CsAu3O2 (P-3m1, no. 164) | MACE-MPA-0 (machine-learned potential) (remark: doubtful: it relaxed to a cell whose proportions differ from the given one's by over 8%) | formation energy: -0.49 eV/atom
TaZr2N3 (I4/mmm, no. 139) | LDA | density of states within about 0.2 eV of the Fermi level: 0.354 states/eV per atom
cubic RbPbBr3 (Pm-3m) | LDA | bulk modulus: 24 GPa
GdAuAgIn4 (Pnma, no. 62) | PBE+U | volume: 23.7 Å³/atom
MoGaAs (I4mm), +1.6% biaxial strain in the (110) plane | PBEsol | lattice constant a: 3.296 Å | lattice constant c: 8.464 Å | density: 8.691 g/cm³ | mean distance to the nearest neighbour: 2.644 Å | shortest distance from Mo to its first shell of neighbours: 2.613 Å | longest distance from Mo to its first shell of neighbours: 3.296 Å
TlInAs2 (P4/mmm) | LDA | volume: 23.8 Å³/atom
BiSbSe2Te (R3m) | PBEsol+D3 (remark: doubtful: the gap is so narrow that the bands may be inverted) | electron effective mass: 0.11 m_e
InP (R-3m, no. 166) | PBE+D3(BJ) | hole mass (harmonic mean over directions): 0.126 m_e [experiment: InP (F-43m): hole mass = 0.4 m_e (averaged)]
YSc2N3 (I4/mmm), +0.8% biaxial strain in the (001) plane | HSEsol | theoretical smallest direct gap: 1.286 eV
CdCuO2 (P3m1, no. 156), +1.6% uniaxial strain parallel to [0001] | RPBE+D3 | magnetic moment: 0.17 μB/atom
Cs2AgAlF6 (Fm-3m) | PBE | volume: 17.2 Å³/atom
B1 NbC, +1.6% biaxial strain parallel to (001) | PBEsol | volume: 11.3 Å³/atom [experiment: unstrained NbC (Fm-3m): volume = 11.16 Å³/atom (diffraction)]
Y3Ru (Pnma, no. 62), -2% biaxial strain parallel to (001) | PET-MAD-S 1.6 (machine-learned potential) | energy relative to the unstrained cell: 5.868 meV/atom | mean in-plane stress, positive in tension: -1.797 GPa
GeSi6C (Pm), +3% biaxial strain in the (010) plane | GFN1-xTB (tight binding) | density of states within about 0.2 eV of the Fermi level: 0.145 states/eV per atom | energy relative to the unstrained cell: 19.59 meV/atom | mean in-plane stress, positive in tension: 5.222 GPa
InGaNAs (R3m, no. 160), +1.2% biaxial strain parallel to (0001) | AM05 | theoretical band gap: 0.00 eV
AuIn (Pm-3m, no. 221) | PBE+D3(BJ) (remark: doubtful) | mean Fermi velocity: 9.960 10⁵ m/s